DFT results

GGA-PBEsol predicts that BaMn2Bi2 (space group P21/m) (remark: not the ground state) has an E_form of -0.04 eV per atom.
GGA-PBEsol predicts that neutral silver on the magnesium site in intermetallic Mg2Sc2Ag3Zn (space group P-4m2, no. 115) (32-atom cell) has a DOS within ~0.4 eV of EF of 0.589 states/eV per atom.
HSE predicts that intermetallic Zr2V3Ir (space group R-3m, no. 166) has a DOS within ~0.4 eV of EF of 0.438 states/eV per atom.
SCAN+rVV10 predicts that the intermetallic Au4Al(001) surface (space group I4/m, no. 87) (9.5 Å film) has an electron work function of 4.68 eV.
PBEsol+DMFT gives the intermetallic RhZnSn(110) surface (space group F-43m, no. 216) (4.3 Å film) a largest persistent d-electron local moment in the paramagnet of 0.037 Bohr magnetons, a maximum equal-time d-shell moment of 1.056 Bohr magnetons and a QP mass enhancement of 1.061.
r²SCAN gives gallium incorporated on the niobium sublattice in cation-ordered rock-salt Li3NbO4 (1 in 4) a ΔE_sub of 8.25 eV.
GGA-PBEsol predicts that intermetallic Sc3Ru2Pt (space group P4/mmm, no. 123) has an E_form of -0.81 eV per atom.
HSE gives the (100) face of KSnBr3 (potassium tin bromide) (space group Cmcm, no. 63) (6.4 Å film) a VBM depth below vacuum of 4.57 eV.
r²SCAN predicts that neutral molybdenum on the nickel site in NiMoF6 (nickel molybdenum fluoride) (space group R-3, no. 148) (32-atom cell) has a mean radial shift ⟨Δr⟩ of the defect's first neighbours (negative if inward) of 0.036 Å and a largest displacement magnitude among host-lattice atoms of 0.159 Å.
r²SCAN gives Bi substituting for Te (next to 3 Hg and 1 Zn) in HgZnTe2 (space group Pmn21) (1 in 16) a unit-cell parameter a of 4.456 Å, a lattice parameter b of 8.979 Å, a c of 6.376 Å, an average of the 4 shortest interatomic distances from the doping site of 2.763 Å and a relative change in volume per atom of 0.315 %.
HSEsol gives Ti3TlC (titanium thallium carbide) (space group Pm-3m, no. 221) a Voigt-Reuss-Hill Poisson ratio ν_VRH of 0.263, a longitudinal acoustic velocity (polycrystalline average) of 6.148 km s⁻¹, a vt (polycrystal) of 3.484 km s⁻¹ and a Debye temperature from elastic constants of 471.0 K.
LDA (VWN) predicts that intermetallic CrNi4 (space group I4/m, no. 87) has a DOS within ~0.2 eV of EF of 1.257 states/eV per atom.
GGA-PBEsol gives antimony incorporated on the tin sublattice (next to 1 Ge and 3 Sn) in ordered Sn0.5Ge0.25Si0.25 (space group P63mc, no. 186) (1 in 16) a DOS within ~0.4 eV of EF of 0.282 states/eV per atom.
PET-MAD-S 1.6 (machine-learned potential) gives Pb2SnSSe2 (space group Imm2, no. 44) an E_form of -0.59 eV per atom.
HISS predicts that the intermetallic Y2Ni2Cu3(100) surface (space group C2/m, no. 12) (4.4 Å film) has a DOS within ~0.2 eV of EF of 0.326 states/eV per atom.
r²SCAN gives intermetallic Ba2Au4Zn3Ga (space group P-4m2, no. 115) a DOS within ~0.4 eV of EF of 0.443 states/eV per atom.
r²SCAN+D3(BJ)-ATM gives BaNb2O6 (barium niobium oxide) (space group Pbam, no. 55) an atomic volume of 13.8 Å^3/atom. Measurements on BaNb2O6 (P21/c) find a volume of 13.86 Å³/atom (diffraction).
HSE06+D3 predicts that a two-dimensional crystal of Hf2ZrS4Te2 (space group C2/m, no. 12) (1 layer) has a calculated Eg^dir of 0.778 eV.
PET-OMat-S (machine-learned potential) gives NiPd5Fe2 (space group I4/mmm) a vt (polycrystal) of 2.625 km s⁻¹ and a Debye temperature from elastic constants of 360.8 K.
r²SCAN gives Tl2InWO3F3 (space group R3, no. 146) a mass density of 7.128 g/cm3, an average nearest-neighbor distance of 2.149 Å, a unit-cell parameter a of 6.211 Å, a c of 17.00 Å, a Tl–neighbour distance averaged over the 6 closest atoms of 2.831 Å and an In–neighbour distance averaged over the 6 closest atoms of 2.734 Å.
GGA-PBEsol predicts that the (100) surface of SnGeSSe (space group Pmmn) (4.0 Å film) has a conduction band minimum below the vacuum level of 3.76 eV.
LDA gives neutral nitrogen on the phosphorus site in Ga2Al2N3P (space group R3m, no. 160) (32-atom cell) a DOS within ~0.4 eV of EF of 0.060 states/eV per atom.
SCAN predicts that the TlSe-type TlS(101) surface (10.2 Å film) has a conduction band minimum below the vacuum level of 3.70 eV.
HISS gives the intermetallic BaPdInSn2(100) surface (space group I4mm, no. 107) (9.7 Å film) an electron work function of 3.64 eV.
GGA-PBEsol gives BaAu2Sn2 (space group P4/nmm) an E_form of -0.65 eV per atom.
r²SCAN gives Ta3NbC (tantalum niobium carbide) (space group C2/m, no. 12) an E_form of -0.35 eV per atom.
r²SCAN+rVV10 predicts that intermetallic Sc2HfZr2Co2 (space group P1, no. 1) (remark: doubtful: it includes the strain energy of another functional's geometry) has a ΔE_mix vs. C2/m Sc2Zr3Co2 and C2/m Sc2Hf3Co2 of 1.482 meV per atom.
HSE gives intermetallic Ti5In (space group Amm2, no. 38) (remark: doubtful: it includes the strain energy of another functional's geometry) an E_form of -0.04 eV per atom.
DSH gives MoWVReS8 (space group Cm) a calculated band-gap energy of 1.04 eV.
r²SCAN+rVV10 gives a sheet of CoCl3 (space group C2/m) (1 layer) a VBM depth below vacuum of 7.19 eV.
r²SCAN gives Ti2WMoSe8 (titanium tungsten molybdenum selenide) (space group Imm2, no. 44) a DOS within ~0.4 eV of EF of 0.272 states/eV per atom.
r²SCAN gives gold incorporated on the cobalt sublattice (16-fold site) in intermetallic ZrCo5 (space group F-43m, no. 216) (1 in 20) a DOS within ~0.4 eV of EF of 1.015 states/eV per atom, a spin polarization ratio near the Fermi energy of -60.96 %, a net μ_spin per cell of 28.58 Bohr magnetons and a largest on-site spin moment of 1.902 Bohr magnetons.